1. tetragonal Al3MnRh2 in P4/mmm, No. 123, +3% isotropic strain within the (110) plane: DFT (PBEsol) magnetization M 0.3 μ_B/atom
2. rhombohedral InLiO2 in R-3m, No. 166: PBEsol0 calculated Eg 4.6 eV [observed: InLiO2 (I41/amd): optical gap = 4.0 eV (from a Tauc plot, at an unstated temperature, by diffuse reflectance, on a powder)]
3. CaNiPN in P4/nmm: revTPSS E_f -1.0 eV atom⁻¹
4. rhombohedral AlBN2 in R3m, No. 160, pressurized to 10 GPa: DFT (PBEsol) cell volume per atom 8 Å³ per atom
5. Rb2KInBr4 in P2/m: r2SCAN+rVV10+SOC calculated Eg 3.3 eV
6. monoclinic Cu2GeO4 in C2/c, No. 15, under uniaxial strain of +2.4% in the [100] direction, other dimensions fixed: MACE-MPA-0+D3(BJ) (machine-learned potential) min. optical phonon freq. at Γ (imag. as negative) 101.4 cm-1
7. cubic AlOSc3 in Pm-3m, No. 221: PBEsol+SOC average DOS within approximately ±0.4 eV of the Fermi level 0.663 states/eV per atom
8. cubic Br6Na2Zr in Fm-3m, No. 225: r2SCAN+D3(BJ) E_f -1.8 eV atom⁻¹
9. InGaAl3P5 in R3m: DFT-LDA E_f -0.5 eV atom⁻¹
10. Ti4NbS5Se5 in P3m1: r2SCAN+rVV10 (remark: without LO-TO splitting) highest phonon wavenumber at q = 0 (without LO–TO splitting) 383 cm-1
11. KGeO6I in P312, +2.4% uniaxial strain along [1-100]: r2SCAN meta-GGA cell volume per atom 15 Å³ per atom
12. rhombohedral Ag2Cl6NaSc in R3, No. 146: DFT-LDA (remark: doubtful: it includes the strain energy of another functional's geometry) E_f -1.5 eV atom⁻¹
13. orthorhombic Nb2Se7Sr2 in Cmc2_1, No. 36: r2SCAN meta-GGA (remark: doubtful) effective mass of electrons 0.81 m0
14. orthorhombic Hg2Mg5S6Se in Imm2, No. 44: r2SCAN meta-GGA E_f -1.2 eV atom⁻¹
15. monoclinic AlGaN4Sc2 in C2/m, No. 12: r2SCAN+SOC direction-averaged hole mass mh (harmonic mean) 0.614 m0
16. orthorhombic Br4CsLi2Rb in Amm2, No. 38: DFT (PBEsol) E_f -1.8 eV atom⁻¹